According to r²SCAN, Pd3Pb2Te2 (space group R-3m) has a cell volume per atom of 23.6 Å³/atom. Experiment gives Pd3Pb2Te2 (Pmmn) a volume of 23.04 Å³/atom (diffraction).

According to r²SCAN+U, CoSi2O5 (space group P2_1) has a cell volume per atom of 13.5 Å³/atom.

At the r²SCAN+rVV10 level, Na2FePo2 (space group Ibam) shows a cell volume per atom of 29.5 Å³/atom.

According to r²SCAN, Fe2S3 (space group C2/m) has a cell volume per atom of 18.4 Å³/atom.

According to r²SCAN, SrLa2TaAs5 (space group P21/m) has a cell volume per atom of 24.2 Å³/atom.

According to r²SCAN, Na3ScO2(N3)2 (space group C2/m) has a cell volume per atom of 12.1 Å³/atom.

According to r²SCAN+rVV10, SrCu3O4 (space group Cmmm) has a cell volume per atom of 13.0 Å³/atom.

According to r²SCAN+rVV10, TlVBr3 (space group P6_3/mmc) has a cell volume per atom of 28.0 Å³/atom.

At the r²SCAN+rVV10 level, KBOS (space group Cc) shows a cell volume per atom of 20.3 Å³/atom.

According to r²SCAN+U, MgFe3B8O16 (space group C2) has a cell volume per atom of 8.1 Å³/atom.

According to r²SCAN, K2BiFeO6 (space group Fm-3m) has a cell volume per atom of 12.7 Å³/atom.

According to r²SCAN, CaCoO3 (space group Fdd2) has a cell volume per atom of 11.7 Å³/atom.

According to r²SCAN+D4, AuS2At (space group C2/m) has a cell volume per atom of 26.4 Å³/atom.

According to r²SCAN, CsAu3S2 (space group P6_3/mmc) has a cell volume per atom of 35.0 Å³/atom. Experiment gives CsAu3S2 (P-3m1) a volume of 28.11 Å³/atom (diffraction).

According to r²SCAN, SrZn2SbAs (space group P3m1) has a cell volume per atom of 24.8 Å³/atom.

According to r²SCAN, Mn6RhAl3 (space group R-3m) has a cell volume per atom of 14.2 Å³/atom.

At the r²SCAN level, BaRhPd4As3 (space group Cmcm) shows a cell volume per atom of 18.7 Å³/atom.

According to GGA-PBE, RbGdF4 (space group P-6) has a cell volume per atom of 15.8 Å³/atom.

At the GGA-PBE level, cubic Laves phase LaOs2 (non-spin-polarized) shows a cell volume per atom of 19.4 Å³/atom. Measurements on LaOs2 (Fd-3m) find a volume of 19.29 Å³/atom (diffraction).

According to GGA-PBE, NaLa2Ni2N3 (space group I4/mmm) has a cell volume per atom of 16.6 Å³/atom.

At the r²SCAN level, rubidium tantalate (RbTaO3) (space group Cmcm) shows a cell volume per atom of 15.2 Å³/atom. In the lab, RbTaO3 (C2/m) shows a volume of 16.53 Å³/atom (diffraction).

According to HSE06+D3, silicon disulfide (SiS2) (space group P4_12_12) has a cell volume per atom of 20.6 Å³/atom. Experiment gives SiS2 (I-42d) a volume of 21.34 Å³/atom (diffraction).

At the r²SCAN+rVV10 level, CsTaS3 (space group Cmc21) shows a cell volume per atom of 27.6 Å³/atom.

At the GGA-PBE level, KTlCl4 (space group I4_1/a) shows a cell volume per atom of 33.3 Å³/atom. When it is measured, the volume is 30.33 Å³/atom (diffraction).

At the r²SCAN+rVV10 level, LiTlPo (space group P6_3mc) shows a cell volume per atom of 29.2 Å³/atom.

According to rev-vdW-DF2, Tl3SI (space group P4/nmm) has a cell volume per atom of 36.0 Å³/atom.

According to r²SCAN, BaSrRu2O6 (space group P63/mmc) has a cell volume per atom of 13.2 Å³/atom.

According to r²SCAN, Sr3OsN3 (space group P6_3/m) has a cell volume per atom of 19.8 Å³/atom.

According to GGA-PBE, Lu2SCl4 (space group P-1) has a cell volume per atom of 27.7 Å³/atom.

According to GGA-PBE, Ca5La2C (space group R-3m) has a cell volume per atom of 36.3 Å³/atom.

According to HSEsol, Rb2CuAs (space group Cmcm) has a cell volume per atom of 30.3 Å³/atom.

At the GGA-PBEsol level, ZrV4As2 (space group P4_2/mnm) shows a cell volume per atom of 15.0 Å³/atom.